{"formula": "ordered W0.5Mo0.5O3", "sg": "Cmm2", "case": "at p = 9 GPa", "xc": "r2SCAN", "theoretical smallest direct gap [eV]": 1.268}
{"formula": "PdSe2", "sg": "Pa-3", "xc": "RPBE", "density of states within about 0.4 eV of the Fermi level [states/eV per atom]": 0.563}
{"formula": "Pd4GeGa", "sg": "P-6m2", "case": "lattice parameters set to Pd4GeSi values", "xc": "LDA", "density of states within about 0.2 eV of the Fermi level [states/eV per atom]": 0.431}
{"formula": "Mo3ReS6Se2", "sg": "P3m1", "xc": "LDA", "remark": "doubtful: it includes the strain energy of another functional's geometry", "formation energy [eV per atom]": -0.84}
{"formula": "Al4O4TeSe", "sg": "Cmmm", "xc": "SevenNet-l3i5 (machine-learned potential)", "formation energy [eV per atom]": -1.81}
{"formula": "anhydrite (CaSO4)", "case": "biaxial ε∥ = -2.4%, (001) plane", "xc": "PBEsol", "static dielectric constant": 6.6, "observed": "unstrained CaSO4 (anhydrite, Cmcm): static permittivity = 6.5 (at 1 MHz)"}
{"formula": "SrWO4", "sg": "I41/amd", "xc": "PBE", "volume [Å³ per atom]": 17.4}
{"formula": "Mg3B2VO8", "sg": "Pmc2_1", "xc": "r2SCAN", "net magnetic moment [μB per atom]": 0.07}
{"formula": "MgP2ZrS6", "case": "sheet", "xc": "PBE", "density of states at the Fermi level [states/eV per atom]": 0.501}
{"formula": "4H-Ge", "sg": "P63/mmc", "xc": "LDA", "shear modulus (Hill average) [GPa]": 45.67, "Young's modulus (Hill average) [GPa]": 111.8, "elastic constant C11 [GPa]": 134.3, "elastic constant C12 [GPa]": 37.31, "elastic constant C13 [GPa]": 30.94, "elastic constant C33 [GPa]": 140.9, "observed": "Ge (Fd-3m): shear modulus = 53.82 GPa (298 K, quasi-isotropic), Young's modulus = 133 GPa (single crystal, 298 K, whisker, along its axis)"}
{"formula": "TlGa3AlN5", "sg": "R3m", "xc": "PBEsol", "formation energy [eV per atom]": -0.42}
{"formula": "SiSn", "sg": "P63mc", "xc": "PBEsol", "remark": "doubtful: the gap is so narrow that the bands may be crossed or inverted", "theoretical band gap [eV]": 0.14}
{"formula": "MoOS", "sg": "F-43m", "case": "[001], [110] shear strain component = +1.8%", "xc": "PET-OMat-S (machine-learned potential)", "energy relative to the unstrained cell [meV/atom]": 0.599, "shear stress [GPa]": 0.683}
{"formula": "stannite-type Cu2ZnGeTe4", "xc": "WC", "remark": "doubtful", "density of states within about 0.2 eV of the Fermi level [states/eV per atom]": 0.081}
{"formula": "face-centered cubic Ir", "xc": "AM05", "volume [Å³ per atom]": 14.0, "observed": "volume = 14.15 Å³/atom (diffraction)"}
{"formula": "α-GeS", "case": "biaxial ε∥ = -1.5%, (100) plane", "xc": "GW (G0W0@PBE)", "theoretical smallest direct gap [eV]": 1.223, "observed": "unstrained GeS (Pnma): smallest direct gap = 1.6 eV (single crystal, room-temperature absorption)"}
{"formula": "tungsten sulfide WS3", "sg": "Pm-3m", "xc": "PET-MAD-S 1.6 (machine-learned potential)", "remark": "doubtful: it includes the strain energy of another functional's geometry", "formation energy [eV per atom]": -0.09}
{"formula": "Ni2Al", "sg": "P-3m1", "case": "+2% biaxial strain in the (11-20) plane, other dimensions held", "xc": "LDA", "density of states within about 0.2 eV of the Fermi level [states/eV per atom]": 0.533, "energy relative to the unstrained cell [meV/atom]": 11.96, "mean in-plane stress, positive in tension [GPa]": 8.520}
{"formula": "α-cristobalite SiO2", "case": "[100] axis strained by +2.4%, remaining dimensions unchanged", "xc": "r2SCAN", "hole mass (harmonic mean over directions) [m_e]": 1.789, "energy relative to the unstrained cell [meV/atom]": 1.073, "uniaxial stress, positive in tension [GPa]": 1.325}
{"formula": "Ga2AlPAs2", "sg": "Pm", "xc": "HSE06@PBE", "theoretical smallest direct gap [eV]": 1.966}
{"formula": "Zr2Nb2CrC5", "sg": "R-3m", "xc": "PET-OMat-S (machine-learned potential)", "bulk modulus [GPa]": 245}
{"formula": "Al-Cu compound AlCu", "sg": "R-3m", "case": "uniaxially strained by +1.2% along [0001]", "xc": "rSCAN", "theoretical band gap [eV]": 0.00, "observed": "unstrained AlCu (C2/m): band gap = 0 eV (metallic, no gap)"}
{"formula": "W3TaSe4Te4", "sg": "Pmm2", "xc": "r2SCAN", "density of states within about 0.4 eV of the Fermi level [states/eV per atom]": 0.230}
{"formula": "thallium chloride TlCl", "sg": "Fm-3m", "case": "uniaxially strained by +0.75% along [001]", "xc": "PBE", "energy relative to the unstrained cell [meV/atom]": 0.156, "uniaxial stress, positive in tension [GPa]": 0.244}
{"formula": "gallium vanadium carbide GaVC2", "sg": "P6_3mc", "xc": "PET-OMat-S (machine-learned potential)", "formation energy [eV per atom]": 0.38}
{"formula": "vanadium niobium oxide VNbO4", "sg": "Pmma", "case": "uniaxially strained by +3% along [010]", "xc": "MACE-MPA-0 (machine-learned potential)", "energy relative to the unstrained cell [meV/atom]": 6.599, "uniaxial stress, positive in tension [GPa]": 3.772}
{"formula": "ordered Ge0.375Si0.625", "sg": "Pm", "case": "[100] axis strained by -2.4%, remaining dimensions unchanged", "xc": "PET-OMat-S (machine-learned potential)", "energy relative to the unstrained cell [meV/atom]": 5.922, "uniaxial stress, positive in tension [GPa]": -3.732}
{"formula": "Ti7NiSi8", "sg": "Cm", "xc": "PBEsol", "volume [Å³ per atom]": 14.3}
{"formula": "PtNiSi2", "sg": "Pmc21", "case": "+2% uniaxial strain along [010]", "xc": "WC", "remark": "doubtful: it includes the strain energy of another functional's geometry", "energy relative to the unstrained cell [meV/atom]": 5.476}
{"formula": "CaMnO2", "sg": "C2/m", "case": "-2.4% biaxial strain in the (001) plane, other dimensions held", "xc": "PBE", "net magnetic moment [μB per atom]": 0.00}
{"formula": "GaAlO3", "sg": "R32", "xc": "r2SCAN", "theoretical band gap [eV]": 4.91, "observed": "GaAlO3 (alloy, R-3c): band gap = 6.45 eV (film, XPS energy-loss onset)"}
{"formula": "In3AlP2As2", "sg": "Cm", "case": "biaxial ε∥ = -1%, (001) plane", "xc": "vdW-DF-C09", "hole mass (harmonic mean over directions) [m_e]": 0.129}